r²SCAN gives Gd2HfS5 (Pnma) a rigidity modulus of 48 GPa and a modulus of elasticity in tension of 123 GPa. r²SCAN predicts that La5Ga (C2/m) has a rigidity modulus of 15 GPa and a modulus of elasticity in tension of 38 GPa. r2SCAN+rVV10 gives Rb2NaBiSe4 (I-42m) an incompressibility of 19 GPa. r²SCAN gives Ca7Ge6 (Pnma) a rigidity modulus of 32 GPa and a modulus of elasticity in tension of 77 GPa. r2SCAN+rVV10 predicts that Ta3O6N (Cm) has a cell volume per atom of 13.7 Å^3/atom. the study of doping limits (r2SCAN, against HSE06's band edges) predicts that BaPbCl2F2 (P4mm) has an upper limit of the Fermi level under n-type doping, measured down from the CBM of 1.19 eV, a p-type doping limit above the VBM of 0.66 eV and a larger of the n-type and p-type doping limits of 1.19 eV. an optimally tuned hybrid (PBE-based) gives SrHCl (P4/nmm) a tuned short-range Fock exchange fraction α of 39.6 % and a spread of the Wannier function used for tuning of 1.89 Å². r²SCAN predicts that barium hypomanganate (Ba3Mn2O8) (R-3m) has an incompressibility of 79 GPa. r2SCAN+U gives MnF2 (Pbcn) a cell volume per atom of 12.9 Å^3/atom. Measurements on MnF2 (P42/mnm) find a volume of 13.11 Å³/atom (diffraction). r2SCAN+rVV10 predicts that CdZn2Se3 (Cc) has a calculated band gap Eg of 1.51 eV. r²SCAN predicts that BaPtAs2 (Cmcm) has a cell volume per atom of 26.7 Å^3/atom. r2SCAN+rVV10 predicts that Y2TlTe (Cmcm) has a D_calc of 7.46 g/cm^3, a decomposition energy (negative if stable) of -6 meV atom⁻¹, a cohesive energy Ec of 4.47 eV atom⁻¹ and a D(EF) of 0.45 per eV per atom.